First-principles data

orthorhombic RhK2S2 (space group Immm, #71)
functional: HSE
average volume per atom: 24.4 Å3/atom

orthorhombic Nb2InAcO7 (space group Amm2, #38)
functional: HSE
calculated band gap: 1.72 eV

tetragonal CoLi2OSe (space group I4/mmm, #139)
functional: r²SCAN
ΔE_f: -1.31 eV atom⁻¹

orthorhombic IrKO3 (space group Cmcm, #63)
functional: r²SCAN
largest local moment: 0.32 μ_B
magnetisation μ_0M: 0.00 T
FM stabilisation energy against the most favourable competing order: -10 meV per magnetic atom

quadruple perovskite Cr4Cu3LaO12
functional: r²SCAN
largest local moment: 2.11 μ_B
magnetisation μ_0M: 0.00 T
FM stabilisation energy against the most favourable competing order: -158 meV per magnetic atom
observed: ordered moment = 1.6 μB (for Cr, 5 K, neutron powder diffraction)

orthorhombic GaNiNb (space group Cmcm, #63)
functional: r²SCAN
largest local moment: 0.43 μ_B
magnetisation μ_0M: 0.24 T
unsigned degree of spin polarisation at E_F: 27 %
FM stabilisation energy against the most favourable competing order: 6.6 meV per magnetic atom

α-iron(II) sulphate (space group Cmcm, #63)
functional: PBEsol+U+V
d character of the VBM (PBEsol+U+V): 5 %
mean linear-response U: 7.83 eV
metal–ligand Hubbard ⟨V⟩ (LR): 1.14 eV

hexagonal CuLuSi (space group P6_3/mmc, #194)
functional: r²SCAN
shear elastic modulus: 65 GPa
Young's modulus E: 163 GPa

tetragonal germanium(IV) oxide (space group I4/m, #87)
functional: HSE
average volume per atom: 11.3 Å3/atom
observed: GeO2 (P42/mnm): volume = 9.23 Å³/atom (diffraction)

hexagonal ZnNaAs (space group P-6m2, #187)
functional: r²SCAN
D_calc: 4.01 g/cm³
ΔE vs. competing phases: 38 meV/atom
cohesive energy (E_coh): 2.31 eV atom⁻¹

tetragonal AlTl4CsS4 (space group I-4, #82)
functional: r2SCAN+rVV10
D_calc: 6.19 g/cm³
ΔE vs. competing phases: 64 meV/atom
cohesive energy (E_coh): 3.44 eV atom⁻¹

monoclinic AgCl3 (space group C2, #5)
functional: GGA-PBE
average volume per atom: 31.2 Å3/atom

monoclinic ordered Zr2.5Ti0.5O (space group C2, #5)
functional: r²SCAN
ΔE_f: -1.49 eV atom⁻¹

KBS2 (space group R-3c)
functional: r2SCAN+rVV10
D_calc: 1.97 g/cm³
ΔE vs. competing phases: -43 meV/atom
cohesive energy (E_coh): 4.36 eV atom⁻¹

tetragonal ZnLiRbCl4 (space group I-4, #82)
functional: r2SCANh
magnetization M: 0.00 μB/atom

monoclinic FeCrSi2 (space group P2_1, #4), double counting: fixed, kelvin: 600
functional: PBEsol+DMFT at 600 K with a fixed double counting, paramagnetic
DMFT-calculated electronic gap of the paramagnet: 0.0 eV
m*/m_band (DMFT): 1.6
Sommerfeld coefficient γ per formula unit from DMFT: 17.3 mJ/(mol K²)
DMFT local moment m_loc on long timescales: 0.7 μ_B
DMFT local moment μ_loc (instantaneous): 2.03 μ_B

monoclinic SnLi4O4 (space group C2/m, #12)
functional: r²SCAN
magnetization M: 0.00 μB/atom

wurtzite-derived cadmium germanium nitride
functional: r²SCAN
calculated band gap: 1.42 eV

orthorhombic ReCaB4 (space group Cmmm, #65)
functional: GGA-PBE
shear elastic modulus: 178 GPa
Young's modulus E: 413 GPa

monoclinic OsNiCa2O6 (space group P2_1/c, #14)
functional: r2SCAN+U
ΔE_f: -2.17 eV atom⁻¹

tetragonal Pt4Se3Cl2 (space group I-4m2, #119)
functional: HSE
calculated band gap: 1.42 eV

cubic ReUK2O6 (space group Fm-3m, #225)
functional: r²SCAN
average volume per atom: 13.9 Å3/atom

BaWO4 (space group Cmc21)
functional: r²SCAN
magnetization M: 0.00 μB/atom

monoclinic BiAcBa2O6 (space group P2_1/c, #14)
functional: r²SCAN
magnetization M: 0.00 μB/atom